First-principles data

HSE06@PBE run on Ga3AlN4 (space group P3m1, no. 156) finished: theoretical smallest direct gap = 3.663 eV; vs lab value: Ga3AlN4 (alloy, P63mc): band gap 3.95 eV (film, 106 nm, 300 K, spectroscopic ellipsometry)
PET-OMat-S+D3(BJ) (machine-learned potential) run on α-PbO (space group P4/nmm), -0.5% biaxial strain in the (001) plane finished: strain energy E_s = 0.356 meV atom⁻¹, average in-plane stress (tensile positive) = -0.578 GPa
GGA-PBEsol run on MgHg4Se5 (space group I-4m2) (remark: without LO-TO splitting) finished: top zone-centre optical mode = 280 cm⁻¹
PET-OMat-S (machine-learned potential) run on Ni3CuAl4 (space group P4/mmm, no. 123) finished: elastic stiffness constant C44 = 112.7 GPa, VRH Poisson's ratio = 0.302, polycrystalline longitudinal elastic wave velocity v_l = 6.360 km/s, shear sound speed (polycrystalline) = 3.388 km/s, θ_D from elastic constants = 488.6 K
PBE+D3(BJ) run on Cu2SbI (space group P3m1, no. 156) finished: volume = 25.6 Å3/atom
GGA-PBEsol run on ZrO2 (space group P42/nmc) (remark: without LO-TO splitting) finished: top zone-centre optical mode = 641 cm⁻¹; vs lab value: highest zone-centre phonon 648 cm⁻¹ (tetragonal, powder, Raman spectroscopy)
GGA-PBEsol run on TiS (titanium monosulfide) (space group P63/mmc, no. 194), uniaxial ε_[0001] = +1.6%, ε_⊥ = 0 finished: electronic density of states near the Fermi level (within about 0.2 eV) = 0.526 states/eV per atom, strain energy E_s = 2.802 meV atom⁻¹, axial stress under uniaxial loading (tensile positive) = 5.102 GPa
r²SCAN run on Pb2SeTe (space group P4mm, no. 99), [001] axis strained uniaxially by +1% finished: average transverse strain = -0.111 %
GGA-PBEsol run on TlAg2I3 (space group Cmcm, no. 63) (remark: without LO-TO splitting) finished: top zone-centre optical mode = 170 cm⁻¹
GGA-PBE run on CdMg3S2Se2 (space group P3m1) finished: orientationally averaged effective hole mass (harmonic average) = 0.572 m0
GGA-PBEsol run on Ni4SiGe3 (space group Pm, no. 6) finished: shortest center-to-vertex distance in the Ge coordination polyhedron = 2.317 Å, d_max from Ge to its first coordination shell = 2.799 Å
PET-OMat-S (machine-learned potential) run on Ni4AgZn5 (space group P4/mmm, no. 123), [110] axis strained uniaxially by -0.75% finished: volume = 12.8 Å3/atom
GGA-PBE run on Pb2BiTaO6 (space group P4/mmm, no. 123) finished: ΔE_f = -1.51 eV per atom
GGA-PBE run on fluorite-type SiO2 (space group Fm-3m) finished: theoretical smallest direct gap = 2.051 eV; vs lab value: SiO2 (P42/mnm): optical gap 8.75 eV (single crystal, 290 K, optical absorption threshold)
DFT-LDA run on hexagonal diamond silicon (space group P63/mmc, no. 194), +0.5% (10-10) biaxial strain (remark: doubtful: the gap is so narrow that the bands may be inverted) finished: CBM effective mass = 0.27 m0; vs lab value: unstrained Si (phase not stated): electron mass 0.19 m_e (light electrons (smaller of two masses))
MACE-MPA-0 (machine-learned potential) run on Sc5GaN6 (space group P-3m1, no. 164) finished: G_VRH = 137.0 GPa, VRH-averaged elastic modulus E = 334.2 GPa, elastic stiffness constant C11 = 406.1 GPa, elastic stiffness constant C12 = 109.1 GPa, elastic stiffness constant C13 = 84.44 GPa, elastic stiffness constant C33 = 422.4 GPa